Simulation summary

Compound & Space group & Case & measured & Functional & Remark & Result \\
\hline
Ta2W2CN3 & P3m1 & P substituting for N (next to 6 W), 1 in 12 & - & r²SCAN & - & energy of substitution 1.51 eV \\
chalcopyrite CuInSe2 & I-42d & (110) facet, 6.2 Å film & CuInSe2 (I-42d): ionisation energy = 5.65 eV (single crystal, (011) face, photoelectron spectroscopy) & DFT-LDA & - & valence band maximum below the vacuum level 5.44 eV \\
Ga2AlPAs2 & P3m1 & - & - & B3LYP & - & calculated largest Eg near the Fermi energy 2.196 eV; calculated energy gap between occupied and unoccupied states 2.196 eV \\
PdNiGe2 & Pmc21 & (010) facet, 12.0 Å film & - & MACE-MPA-0 (machine-learned potential) & - & E_surf 1.31 J/m2 \\
LaAlH6 & R-3m & (11-20) facet, 12.9 Å film & - & r²SCAN & doubtful: it includes the strain energy of another functional's geometry & E_surf 0.51 J/m2 \\
PtPd3Ni2Si3 & Amm2 & neutral missing palladium atom (site 2 of 2), 36-atom cell, from the pure elements & - & r²SCAN & doubtful: it includes the strain energy of another functional's geometry & energy of formation 1.60 eV \\
4H-SiC & P63mc & indium substituting for silicon (site 2 of 2), 1 in 16 & - & r2SCAN+D4 & - & energy of substitution 4.54 eV \\
w-InN & - & (11-20) facet, 5.3 Å film & - & GGA-PBE & doubtful: it includes the strain energy of another functional's geometry & E_surf 1.35 J/m2 \\
SnGe2SeTe2 & P3m1 & - & - & MACE-MPA-0 (machine-learned potential) & - & K0 30 GPa \\
TiAl2 & I41/amd & (001) facet, 18.1 Å film & - & GGA-PBEsol & - & mean NN distance 2.713 Å; distance between the top and bottom atomic planes of the slab 16.28 Å; minimum distance between any two atoms 2.671 Å \\
Cs2SeBr6 & Fm-3m & (111) facet, 12.3 Å film & - & r²SCAN & - & EA 4.19 eV \\
ZrVP & Pnma & - & - & r²SCAN & - & electronic density of states near the Fermi level (within about 0.4 eV) 0.459 states/eV per atom \\
TaNbC2 & R-3m & (11-20) facet, 4.7 Å film & - & WC & - & vacuum work function 3.94 eV \\
Ga5PSb4 & R3m & germanium substituting for gallium (site 3 of 5), 20% Ge & - & DFT-LDA & doubtful & electronic density of states near the Fermi level (within about 0.4 eV) 0.259 states/eV per atom \\
Bi2TaNbO8 & Pm & - & - & PBEsol0 & doubtful: it includes the strain energy of another functional's geometry & enthalpy of mixing ΔH_mix from the Pmn21 end members BiTaO4 and BiNbO4 -0.706 meV/atom \\
HfTaB2 & P4/mmm & - & - & r²SCAN & - & electronic density of states near the Fermi level (within about 0.4 eV) 0.314 states/eV per atom \\